Q: What does r2SCAN+rVV10 give for K2Pb2Te3 (I213)?
A: The ρ$_{calc}$ is 5.87 g/cm^3, the formation energy with respect to competing phases is 16 meV per atom and the cohesive energy (E$_{coh}$) is 3.01 eV per atom.

Q: What does r2SCAN meta-GGA give for Cr$_3$Ta$_2$Si (P6$_3$/mmc, no. 194)?
A: The surface energy of the most stable facet and termination is 2.84 J/m2.

Q: What does optB86b-vdW give for BiSbTe$_3$ (R3m, no. 160)?
A: The ρ$_{calc}$ is 7.04 g/cm^3 and the formation energy with respect to competing phases is 1 meV per atom.

Q: What does r2SCAN meta-GGA give for PtRe$_2$Ti$_3$ (P4/mmm, no. 123)?
A: The average volume per atom is 15.2 A^3/atom.

Q: What does HSE06 hybrid DFT give for Al$_{12}$GaSc$_{11}$N$_{24}$ (Pm, no. 6)?
A: The formation energy from the elements is -1.54 eV per atom.

Q: What does HSE06, as a correction to r2SCAN+rVV10 give for WCoPb$_2$O$_6$ (10-1) (C2/m, no. 12)?
A: The ionization energy (HSE06) is 6.26 eV and the EA (HSE06) is 3.44 eV.

Q: What does r2SCAN meta-GGA give for B at an interstitial site in Ni$_4$ScGe$_2$ (P4$_2$/mnm, no. 136)?
A: The binding energy for single-B insertion is -0.84 eV, the volume change on inserting one B atom is 11.3 Å^3 and the change in total magnetization of the cell upon insertion of one B atom is 0.00 μ_B.

Experimentally, Na2Mo3Te3O16 (C2) has a volume of 14.07 Å³/atom (293 K, diffraction).
Q: What does r2SCAN+rVV10 give for Na2Mo3Te3O16 (C2)?
A: The average volume per atom is 13.6 A^3/atom.

Task: estimate the r2SCAN+rVV10 result for Mn$_2$TeO$_6$ (P4$_2$/mnm, no. 136).
Answer: magnetic moment 0.00 μB per atom

Q: What does r2SCAN meta-GGA give for CdCu$_2$GeTeS$_3$ (Cm, no. 8)?
A: The formation energy from the elements is -0.42 eV per atom.

Q: What does r2SCAN meta-GGA give for a neutral Ag monovacancy in Ag$_2$GeS$_3$ (Cmc2$_1$, no. 36)?
A: The ΔM$_{tot}$ per vacancy is 0.00 μ_B.

Task: estimate the r2SCAN meta-GGA result for AlCo$_3$Mn$_2$ (Cmmm, no. 65).
Answer: largest site-resolved magnetic moment 2.95 μ_B, μ$_{0M}$ 1.38 T, absolute spin polarisation at the Fermi level 66 % and lowest energy among non-FM spin configurations, referenced to FM 50 meV per magnetic atom

Task: estimate the r2SCAN+D4 result for Bi$_3$S$_4$ (R-3m, no. 166).
Answer: formation energy from the elements -0.32 eV per atom

Q: What does r2SCAN meta-GGA give for Ti$_8$NH$_2$ (P-3m1, no. 164)?
A: The ρ$_{calc}$ is 4.47 g/cm^3, the formation energy with respect to competing phases is 48 meV per atom, the cohesive energy (E$_{coh}$) is 4.77 eV per atom and the Fermi-level density of states is 0.90 per eV per atom.

Task: estimate the r2SCAN meta-GGA result for Zn$_{16}$Pr$_2$Li (0001) (R3m, no. 160).
Answer: surface formation energy 1.07 J/m2

Q: What does r2SCAN meta-GGA give for Ca$_5$Ge$_2$N$_6$ (11-1) (C2/c, no. 15)?
A: The surface formation energy is 1.06 J/m2.

Q: What does r2SCAN meta-GGA give for the (10-10) surface of Au2Ga2Sb (P63/mmc)?
A: The WF is 4.46 eV.

Task: estimate the r2SCAN meta-GGA result for Ga$_2$Mg$_6$Ca (P4/mmm, no. 123).
Answer: bulk modulus B 43 GPa

Task: estimate the G0W0@r2SCAN result for V$_2$SiO$_5$ (Fddd, no. 70) (start: r²SCAN).
Answer: E$_g$ (G0W0/r2SCAN) 2.06 eV, spin-conserving E$_g$^dir (G0W0/r²SCAN) 2.15 eV, spin splitting of the conduction band edge (r2SCAN+G0W0) 0.00 eV and spin splitting ΔE$_{VBM}$ (G₀W₀/r²SCAN) 0.00 eV

Q: What does r2SCAN meta-GGA give for Bi$_6$Ca$_4$O$_{13}$ (Amm2, no. 38)?
A: The magnetic moment is 0.00 μB per atom.

Task: estimate the r2SCAN+rVV10 result for ZnHg$_4$TeS$_4$ (I-4m2, no. 119).
Answer: magnetic moment 0.00 μB per atom

Q: What does the study of doping limits (r2SCAN, against HSE06's band edges) give for W$_2$InAgO$_8$ (P2/c, no. 13)?
A: The E$_C$ − E$_F$ at the n-type doping limit is 1.18 eV and the VBM-referenced Fermi energy at the hole-doping limit is 1.28 eV.

Measurements on MoCaSr2O6 (P21/c) find a band gap of 2.7 eV (powder, diffuse reflectance).
Task: estimate the HSE06 hybrid DFT result for MoCaSr$_2$O$_6$ (P2$_1$/c, no. 14).
Answer: theoretical band gap 3.79 eV

Q: What does DD-r2SCANH give for W$_2$CuErO$_8$ (P2/c, no. 13) (remark: 4f levels left out)?
A: The theoretical band gap is 2.16 eV.

Task: estimate the r2SCAN meta-GGA result for Nb$_2$HfC$_2$ (R-3m, no. 166).
Answer: surface energy of the most stable facet and termination 2.20 J/m2 and electron work function for the energetically most favorable surface orientation and termination 4.08 eV

Task: estimate the r2SCAN+rVV10 result for SiAs$_4$Se$_8$ (P-4, no. 81).
Answer: formation energy from the elements -0.18 eV per atom

Q: What does r2SCAN+rVV10 give for Ga$_2$LiKCs$_4$F$_{12}$ (R-3m, no. 166)?
A: The self-trapped hole level depth is 4.26 eV and the STH binding energy is 1.70 eV.

Task: estimate the the study of a defect (r2SCAN+rVV10, against HSE06's band edges, with one trapped carrier's self-interaction removed) result for Pb on Bi's site in Sr4Bi2O (I4mm).
Answer: defect formation energy E$_f$ (E$_F$ at midgap, most favorable chemical potentials) 0.33 eV

Task: estimate the r2SCAN+rVV10 result for Sc4C2S (Cmcm).
Answer: ρ$_{calc}$ 3.63 g/cm^3, formation energy with respect to competing phases 45 meV per atom, cohesive energy (E$_{coh}$) 6.17 eV per atom and Fermi-level density of states 0.35 per eV per atom

Q: What does r2SCAN+rVV10 give for Al$_2$MgS$_4$ (R-3m, no. 166)?
A: The formation energy from the elements is -1.38 eV per atom.

Q: What does HSE06 hybrid DFT give for ReCd$_{16}$Si$_{15}$N$_{32}$ (P1, no. 1)?
A: The theoretical band gap is 0.00 eV.

Task: estimate the r2SCAN meta-GGA result for CdHgTe$_2$ (I-42d, no. 122).
Answer: theoretical band gap 0.31 eV